Calculated properties

NdB (neodymium boride) (space group Cmcm, no. 63) by r2SCAN+D4 -> barrier to sliding 4.95 meV/Å², barrier to sliding, at the harder gap if there are two 4.95 meV/Å²
Mn$_{7}$Fe$_{3}$ intermetallic (space group P2$_{1}$, no. 4) by r2SCAN meta-GGA -> formation energy 0.09 eV/atom
Nb2CS MAX phase (space group P63/mmc) by r2SCAN meta-GGA -> volume 13.8 Å³/atom
La2MgO2Se2 (space group P-4m2) by a fit to the RPA's screening (on r2SCAN's bands) -> inverse range of the screening 1.27 Å⁻¹
Ag2GeS3 (space group Cmc21), interstitial H by the study of a defect (r2SCAN, against HSE06's band edges) -> defect's formation energy in mid-gap, under the growth that favours it 1.07 eV
η-Hf$_{3}$N$_{2}$, (0001) facet, sites: 1 by RPA, on RPBE's structures -> adsorption energy of H in the RPA -1.22 eV
K$_{4}$ZrS$_{4}$ (potassium zirconium sulfide) (space group P4$_{2}$/nmc, no. 137) by r2SCAN+rVV10 -> elongation of the equilibrium shape 1.87, flatness of the equilibrium shape 1, share of the equilibrium shape on its main form of face 73 %, mean surface energy of the equilibrium shape 0.29 J/m², formation energy of a 5 nm particle -1.517 eV per atom, sphericity of the equilibrium shape 0.83
Al$_{15}$Ga$_{16}$BAs$_{32}$ (space group I$\bar{4}$2m, no. 121), (110) facet by r2SCAN meta-GGA -> surface energy 0.78 J/m2
InAlBi2 (space group P-4m2) by r2SCAN+rVV10 -> formation energy 0.00 eV/atom
U$_{2}$C$_{2}$Se (space group C2/c, no. 15), (101) facet by r2SCAN+rVV10 -> work function 2.92 eV
SrGdCuSe$_{3}$ (strontium gadolinium copper selenide) (space group Pnma, no. 62), neutral Se-site vacancy ($\mathrm{V_{Se}}$), Se-rich by r2SCAN+rVV10 -> formation energy 4.03 eV
TiCoGe (titanium cobalt germanide) (space group P$\bar{6}$2m, no. 189) by r2SCAN meta-GGA -> density 7.28 g/cm³, energy above competing phases -16 meV/atom, cohesive energy 4.99 eV/atom, states at Fermi level 0.29 per eV per atom
HgAl2O4 (space group Fd-3m) by r2SCAN meta-GGA -> volume 10.8 Å³/atom
tristrontium aluminate (space group I4/mmm, no. 139) by QSGW with the vertex -> band gap by QSGW with the vertex 5.50 eV, least direct gap by QSGW with the vertex 5.73 eV; vs measured: Sr3Al2O6 (Pa-3): band gap 6.3 eV
strontium hexafluoroarsenate (space group P$\bar{4}$m2, no. 115) by HSE06+D3 -> volume 15.2 Å³/atom
AgCr$_{7}$N$_{16}$ (silver chromium nitride) (space group Amm2, no. 38) by r2SCAN meta-GGA -> density 5.45 g/cm³, energy above competing phases 470 meV/atom, cohesive energy 4.37 eV/atom, states at Fermi level 0.35 per eV per atom
HfNb3C4 (space group Pm-3m), interstitial S by r2SCAN meta-GGA (remark: with one C atom pushed out of its site, with the framework broken) -> binding energy of one added S atom -4.12 eV
Ca$_{3}$SnTe$_{4}$ (calcium tin telluride) (space group R$\bar{3}$m, no. 166) by r2SCAN meta-GGA -> shear modulus 26 GPa, Young's modulus 64 GPa
CdSnSbP (space group I212121) by HSE06 hybrid DFT -> calculated least direct gap 0.37 eV, calculated band gap with spin-orbit coupling 0.22 eV
γ-Ca2SiO4 (space group Pnma) by r2SCAN+rVV10 -> formation energy -3.37 eV/atom; vs measured: formation enthalpy -2316 kJ/mol (powder, 298 K, high-temperature oxide melt solution calorimetry)
KV$_{4}$O$_{10}$ (potassium vanadium oxide) (space group Cmcm, no. 63) by r2SCAN meta-GGA -> volume 13.2 Å³/atom; vs measured: volume 13.26 Å³/atom (diffraction)
CuZn$_{2}$GaS$_{4}$ (copper zinc gallium sulfide) (space group I$\bar{4}$2m, no. 121) by r2SCAN meta-GGA -> volume 19.1 Å³/atom; vs measured: volume 19.03 Å³/atom (299 K, diffraction)
SrMg4Ag (space group Cmcm), (150) surface by r2SCAN meta-GGA -> work function 3.24 eV
Ti$_{3}$ZnN (titanium zinc nitride) (space group Pm$\bar{3}$m, no. 221) by r2SCAN meta-GGA -> formation energy -0.98 eV/atom
Ba$_{2}$ZnSe$_{3}$ (barium zinc selenide) (space group Pnma, no. 62) by a learned potential, on slabs that it relaxed and DFT didn't -> mean surface energy of the equilibrium shape, from slabs that a learned potential relaxed and DFT didn't 0.559 J/m², share of the equilibrium shape on its main form of face, from slabs that a learned potential relaxed and DFT didn't 32 %, flatness of the equilibrium shape, from slabs that a learned potential relaxed and DFT didn't 1.04, elongation of the equilibrium shape, from slabs that a learned potential relaxed and DFT didn't 1.07, sphericity of the equilibrium shape, from slabs that a learned potential relaxed and DFT didn't 0.92
ErAgAs$_{2}$ (erbium silver arsenide) (space group P4/nmm, no. 129) by r2SCAN+rVV10 -> density 8.94 g/cm³, energy above competing phases 40 meV/atom, states at Fermi level 0.19 per eV per atom
VMoO3 (space group R3c), neutral O vacancy by r2SCAN meta-GGA -> change of the net moment by a vacancy 0.00 μB
Cs$_{2}$CaCl$_{4}$ (cesium calcium chloride) (space group I4/mmm, no. 139) by r2SCAN meta-GGA -> calculated band gap 5.80 eV
Ga4SnSb2Se (space group I-42m), (110) surface by r2SCAN meta-GGA -> surface energy 0.53 J/m2
Nd3Pd5Sn5 (space group C2/m), (313) surface by r2SCAN meta-GGA (remark: on (313), with the saddle 0.27 eV below the gas) -> barrier to splitting gaseous H2O in r2SCAN 0.00 eV
Pt$_{4}$Cu$_{3}$Si (platinum copper silicide) (space group I4/mmm, no. 139), (116) facet by r2SCAN meta-GGA -> surface energy 1.67 J/m2
C12N2F10 (space group C2/c) by HSE06 hybrid DFT -> calculated band gap 2.83 eV